Computed values

We ran MACE-MPA-0 (machine-learned potential) on MnPt2Pd6 (C2/m) (remark: not the ground state) and found that its E_form is -0.2 eV/atom. We ran TPSS on indium on the germanium site (In_Ge) (site 2 of 2) in monoclinic SiGe2N4 (No. 11) (1 out of 8) (remark: doubtful: the moment doesn't fit the electron count, so bands are partly filled on this k-mesh) and found that its M_tot per cell is 0.852 Bohr magnetons and its max. atomic spin moment m_s is 0.197 Bohr magnetons. We ran r2SCAN on a neutral P vacancy (site 1 of 3) in InAlB2P4 (Pmm2) (32-atom cell) and found that its M_tot per cell is 1 Bohr magnetons and its max. atomic spin moment m_s is 0.176 Bohr magnetons. We ran MACE-MPA-0 (machine-learned potential) on a neutral rhodium monovacancy (V_Rh) in tetragonal Ga3NiRh2 (No. 123) (24-atom supercell, referenced to the pure elements) and found that its formation energy E_f is 1.2 eV. When a (10-10) film of Nb2Co3Sn (about 9 Å thick (on the ordered crystal's own axes), with Rh for the outermost Co) is calculated with HSE03+SOC, the workfunction is 4.4 eV. We ran r2SCAN+D3(BJ)-ATM on L10 VIr (P4/mmm) and found that its density of states within about 0.4 eV of the Fermi energy is 1.008 states/eV per atom. We ran PBEsol on the (110) surface of WTiO4 (I41md) (7.1 Å film) and found that its surface energy σ is 1.1 J/m^2. When BaCaZnAs2 (Cmc21) is calculated with PBEsol, the volume is 26 Å³/atom. We ran LDA on a neutral P vacancy (site 1 of 2) in Al3PAsSb (P1) (48-atom cell) (remark: doubtful) and found that its M_tot per cell is 0.486 Bohr magnetons and its max. atomic spin moment m_s is 0.047 Bohr magnetons. When the monoclinic Zr8N3O2 (110) surface (No. 12) (11.0 Å thin film) is calculated with MACE-MPA-0 (machine-learned potential), the surface energy σ is 1.6 J/m^2. When the orthorhombic In3Mg2Ca3 (010) surface (No. 71) (9.8 Å thin film) is calculated with HSE12s, the workfunction is 3.2 eV. We ran PBEsol+SOC on a neutral indium monovacancy (V_In) in cubic InCu4Gd (No. 216) (cell size N_atoms = 24) (remark: doubtful) and found that its M_tot per cell is 28.65 Bohr magnetons, its max. atomic spin moment m_s is 6.782 Bohr magnetons and its maximum absolute m_orb over all atomic sites is 0.044 Bohr magnetons. We ran PBEsol+DMFT on a neutral manganese monovacancy (V_Mn) in hexagonal MnNbAs (No. 189) (cell size N_atoms = 27) (remark: not the ground state) and found that its maximum long-time d-shell magnetic moment in the paramagnetic phase is 2.538 Bohr magnetons and its largest instantaneous d-shell moment m_inst is 2.963 Bohr magnetons. We ran r2SCAN on tetragonal Ag6GeSO8 (No. 141) and found that its E_form is -0.9 eV/atom. When scandium on the strontium site (Sc_Sr) in trigonal Sn2Zn2CaSr (No. 156) (1 out of 4) is calculated with HSE06 (remark: doubtful: the cells may differ in a second way, such as a distortion that only some of them made, so their differences needn't come from the stated change), the ΔE_sub is 1.1 eV. When the (001) surface plane of orthorhombic iridium diboride (IrB2) (No. 59) (8.0 Å thin film) is calculated with HSE06, the theoretical band-gap energy is 0.0 eV. We ran r2SCAN+D3(BJ) on a neutral Mg-on-Zn antisite in MgCdZn2O4 (P-42m) (32-atom cell) and found that its theoretical largest spacing between adjacent energy levels near the Fermi level is 1.438 eV and its theoretical energy gap between occupied and unoccupied states is 1.438 eV. When the tetragonal Pd8Te (110) surface (No. 139) (11.7 Å thin film) is calculated with r2SCAN, the surface energy σ is 1.7 J/m^2. We ran revM06 on a neutral oxygen monovacancy (V_O) (3-fold site) in rhombohedral ReIn6O12 (No. 148) (cell size N_atoms = 38) (remark: doubtful) and found that its theoretical largest spacing between adjacent energy levels near the Fermi level is 2.927 eV. When the neutral hydrogen interstitial (H_i) in cubic AlLa3O (No. 221) (cell size N_atoms = 40) is calculated with r2SCAN, the maximum host-atom displacement Δr_max is 0.108 angstrom. We ran optB86b-vdW on the tetragonal RhRu4Sc5 (101) surface (No. 123) (9.3 Å thin film) and found that its workfunction is 3.8 eV. When the triclinic Ni4Pt7 (100) surface (No. 2) (9.1 Å thin film) is calculated with PBEsol, the workfunction is 5.4 eV. When a free-standing 2D crystal of rhombohedral Sr2SeBr2 (No. 166) (2-layer-thick film) is calculated with HSE06+D3, the theoretical band-gap energy is 4.5 eV. When Zr2O2TeS (Imma) is calculated with B1WC (remark: doubtful: it includes the strain energy of another functional's geometry), the mixing energy relative to ZrOTe and ZrOS in the P4/nmm structure is 54.01 meV atom⁻¹. We ran PET-OMat-S (machine-learned potential) on orthorhombic InCuSrSe3 (No. 63) and found that its E_form is -0.9 eV/atom. When sodium on the zirconium site (Na_Zr) in hexagonal ZrHfB4 (No. 191) (1 out of 4) is calculated with r2SCAN+D3(BJ)-ATM, the density of states within about 0.4 eV of the Fermi energy is 0.133 states/eV per atom. We ran PBEsol on the monoclinic Mo2V7 (100) surface (No. 12) (13.5 Å thin film) and found that its surface energy σ is 3.2 J/m^2. We ran HSE06 on antimony on the silicon site (Sb_Si) (site 1 of 4) in triclinic silicon(IV) oxide (SiO2) (No. 1) (1 out of 16) and found that its theoretical largest spacing between adjacent energy levels near the Fermi level is 3.362 eV, its theoretical energy gap between occupied and unoccupied states is 2.182 eV, its M_tot per cell is 1 Bohr magnetons and its max. atomic spin moment m_s is 0.207 Bohr magnetons. Experiment gives undoped SiO2 (quartz, P3121) a band gap of 9.0 eV (approximate). We ran r2SCAN on Hf substituting for Sc in Sc2Pt5Ge (Pbam) (1 in 8) and found that its density of states within about 0.4 eV of the Fermi energy is 0.546 states/eV per atom. When orthorhombic CdAg2SiS4 (No. 31) is calculated with HSE06, the theoretical largest spacing between adjacent energy levels near the Fermi level is 2.207 eV and the theoretical energy gap between occupied and unoccupied states is 2.207 eV. In experiments on CdAg2SiS4 (Pmn21), the band gap is 2.56 eV (powder, diffuse reflectance). We ran PBEsol on gallium on the aluminum site (Ga_Al) (next to 9 Al and 3 Mo) in rhombohedral Al5Mo (No. 167) (1 out of 40) and found that its ΔE_sub is 0.2 eV. When mercury on the indium site (Hg_In) in cubic InIrZrMg (No. 216) (1 out of 8) is calculated with HSE06 (remark: doubtful: the k-mesh, or the interpolation on it, may be too coarse), the theoretical largest spacing between adjacent energy levels near the Fermi level is 0.974 eV.